Simulation summary

NbW2HfSe8 (Pmm2)
functional: GFN1-xTB (tight binding)
remark: doubtful: it relaxed to a cell whose proportions differ from the given one's by over 8%; without LO-TO splitting
maximum zone-center phonon frequency (no LO-TO splitting): 256 cm^-1

CaCu5-type LaCo5 (P6/mmm)
functional: LDA
total magnetic moment per atom: 1.1 μB/atom
lab value: saturation moment per atom = 1.21 μB

WCo$_{2}$Al (P4/mmm, no. 123)
functional: MACE-MPA-0 (machine-learned potential)
cell volume per atom: 12 Å³ per atom

InGaP$_{2}$ (P$\bar{4}$m2, no. 115), using the InGaAs$_{2}$ cell parameters
functional: PET-OMAD-S (machine-learned potential)
remark: without LO-TO splitting
maximum zone-center phonon frequency (no LO-TO splitting): 285 cm^-1
lab value: unstrained InGaP2 (alloy, F-43m): highest zone-centre phonon = 372 cm⁻¹ (infrared transmission)